{"formula": "Ti₂S₃", "sg": "C2/m", "xc": "r2SCAN+rVV10", "ρ_calc [g/cc]": 3.70, "formation energy ΔE_cp relative to the most competing phases [meV atom⁻¹]": 21, "atomisation energy per atom [eV atom⁻¹]": 5.46, "density of states at the Fermi level [per eV per atom]": 0.53, "measured": "Ti2S3 (hexagonal): density = 3.71 g/cm³ (theoretical density)"}
{"formula": "Ba2CoO4", "sg": "Pnma", "xc": "HSE06 hybrid DFT", "mean atomic volume [Å3/atom]": 16.9, "measured": "volume = 16.52 Å³/atom (diffraction)"}
{"formula": "NaGaO2", "sg": "Pna21", "xc": "r2SCAN meta-GGA", "splitting between the lowest and next conduction bands at the conduction band minimum [eV]": 3.73, "smallest energy separation to the next band among states near the valence band maximum [eV]": 0.00, "smallest principal effective mass of holes [m0]": 1.83, "hole effective mass in the heaviest direction [m0]": 7.99, "depth of the highest opposite-spin valence state below the valence band maximum [eV]": 0.00, "separation ΔE between the top valence band and the next lower band at the hole band edge [eV]": 0.05}
{"formula": "ScNbO₄", "sg": "C2/c", "xc": "r2SCAN meta-GGA", "high-frequency dielectric constant": 5.16, "lowest zone-center optical phonon frequency [cm^-1]": 124, "highest zone-centre phonon wavenumber with the longitudinal-optical (LO) correction [cm^-1]": 851}
{"formula": "TaFeSi", "sg": "Pnma", "xc": "r2SCAN+rVV10", "mean atomic volume [Å3/atom]": 13.5}
{"formula": "spinel CdCr₂O₄", "sg": "Fd3̄m", "case": "(1 0 0) slab", "xc": "r2SCAN+U", "surface formation energy [J m-2]": 1.60}
{"formula": "Li₂MgSiO₄", "sg": "Pc", "case": "(0 1 0) slab, atoms: as cut, against: water", "xc": "r2SCAN+rVV10", "ionization energy (IE) calculated with a semilocal XC functional [eV]": 5.55, "E_vac − E_CBM (semilocal DFT) [eV]": -0.24}
{"formula": "In₂TiO₅", "sg": "Pnma", "xc": "HSEsol", "computed smallest direct band-gap energy E_g,dir [eV]": 3.85, "ρ_calc [g/cc]": 6.43, "formation energy ΔE_cp relative to the most competing phases [meV atom⁻¹]": 6, "measured": "density = 6280 kg/m³"}
{"formula": "PrMn₂Ge₂", "sg": "I4/mmm", "xc": "r2SCAN meta-GGA", "formation enthalpy [eV atom⁻¹]": -0.63}
{"formula": "Sc₃Sb₂S", "sg": "P3̄m1", "xc": "r2SCAN meta-GGA", "crystal elongation from the Wulff construction": 1.02, "flatness of the equilibrium crystal habit": 1, "proportion of the equilibrium particle surface occupied by the dominant facet type [%]": 100, "average surface energy γ_avg of the Wulff particle [J m-2]": 0.522, "E_f of a 5 nm nanoparticle [eV atom⁻¹]": -1.288, "sphericity (Wulff construction)": 0.81}
{"formula": "BaCaSn₂", "sg": "Pmmn", "xc": "r2SCAN meta-GGA", "total magnetic moment per atom [Bohr magnetons per atom]": 0.00}
{"formula": "TeSe₂", "sg": "R3̄m", "xc": "r2SCAN+D4", "bulk modulus B_0 [GPa]": 28}
{"formula": "ErTl7", "sg": "P4/mmm", "xc": "r2SCAN+rVV10", "remark": "4f levels left out", "computed energy band gap [eV]": 0.00}
{"formula": "Y₃AlO₆", "sg": "Cmc2₁", "xc": "an estimate of Ce³⁺'s light (r2SCAN+U ΔSCF and a learned potential's force constants, scaled to measurement)", "estimated Ce³⁺ 5d→4f emission energy [eV]": 2.66}
{"formula": "Cd₈Zn₃ReTe₁₂", "sg": "P1", "xc": "HSE06 hybrid DFT", "computed energy band gap [eV]": 0.79}
{"formula": "Mg₃HgTe₄", "sg": "P4̄3m", "xc": "G0W0@r2SCAN (with r2SCAN's spin-orbit coupling added)", "computed min. direct gap (G0W0, incl. SOC) [eV]": 2.24, "computed offset of the smallest direct gap above the band gap in G0W0 with SOC [eV]": 0.00}
{"formula": "SrCa₃O₄", "sg": "Pm3̄m", "case": "(1 1 0) slab", "xc": "the study of adsorption in HSE06 (starting from r2SCAN's structures)", "hybrid-DFT (HSE06) adsorption energy for *F [eV]": 0.27}
{"formula": "Sc2SnC", "sg": "P63/mmc", "case": "(20-21) surface", "xc": "r2SCAN meta-GGA", "surface formation energy [J m-2]": 1.28}
{"formula": "Hf₂Ta₃Ge₄", "sg": "P2₁/c", "xc": "r2SCAN meta-GGA", "mean atomic volume [Å3/atom]": 17.1}
{"formula": "Y₁₆CoSe₁₅S₁₆", "sg": "P1", "xc": "r2SCAN meta-GGA", "computed energy band gap [eV]": 0.00}
{"formula": "CdZn₄Te₅", "sg": "P3m1", "case": "(112̄0) slab", "xc": "r2SCAN meta-GGA", "valence band maximum below the vacuum level [eV]": 5.52}
{"formula": "NiMnV₄O₁₂", "sg": "C2", "xc": "r2SCAN+U", "total magnetic moment per atom [Bohr magnetons per atom]": 0.39}
{"formula": "Cu₈Mn₇SnO₁₆", "sg": "P1̄", "xc": "r2SCAN+U", "mean atomic volume [Å3/atom]": 11.9}
{"formula": "SiTeS", "sg": "P2₁/c", "xc": "DD-r2SCANH with spin-orbit coupling", "computed energy band gap [eV]": 3.09}
{"formula": "trirutile Cr₂WO₆", "xc": "r2SCAN+U+rVV10", "largest local moment [μ_B]": 2.39, "magnetic polarization J [T]": 0.00, "ferromagnetic stabilization energy relative to the lowest competing magnetic order [meV per magnetic atom]": -11, "measured": "ordered moment = 2.14 μB (for Cr, 4.2 K)"}
{"formula": "Ti₄GaN₂", "sg": "Cmcm", "case": "Oᵢ defect", "xc": "r2SCAN meta-GGA", "O binding energy (one added atom) [eV]": 3.00, "excess volume of the cell with one added O atom over the pristine cell [Å³]": 8.2, "change in total magnetization of the cell upon insertion of one O atom [μ_B]": 0.00}
{"formula": "InCrTeO6", "sg": "P321", "xc": "r2SCAN+U+rVV10", "remark": "the magnetic order is undecided", "total magnetic moment per atom [Bohr magnetons per atom]": 0.11}
{"formula": "wurtzite GaN", "sg": "P63mc", "case": "(21-30) surface", "xc": "r2SCAN+rVV10", "surface formation energy [J m-2]": 2.20}
{"formula": "Cu₈Hg₄PdGe₃Te₈S₈", "sg": "Imm2", "xc": "r2SCAN meta-GGA", "total magnetic moment per atom [Bohr magnetons per atom]": 0.00}
{"formula": "CaB₂C₆", "sg": "P6/mmm", "case": "(0001) slab", "xc": "r2SCAN meta-GGA", "remark": "on (0001), next to B and Ca", "r2SCAN activation energy for H₂ dissociation from the gas phase [eV]": 0.238, "ΔE‡_diss(H₂*, r²SCAN) [eV]": 0.45, "r2SCAN saddle-point energy for H₂ dissociation [eV]": 0.24, "H₂ dissociated-state energy with the fragments next to each other (r2SCAN meta-GGA) [eV]": 0.10}
{"formula": "La₂MgCu₂", "sg": "P4/mbm", "xc": "r2SCAN meta-GGA", "formation enthalpy [eV atom⁻¹]": -0.18}
{"formula": "fergusonite-type SmTaO₄", "xc": "r2SCAN meta-GGA", "ρ_calc [g/cc]": 8.49, "formation energy ΔE_cp relative to the most competing phases [meV atom⁻¹]": 5, "measured": "density = 8.55 g/cm³ (X-ray diffraction)"}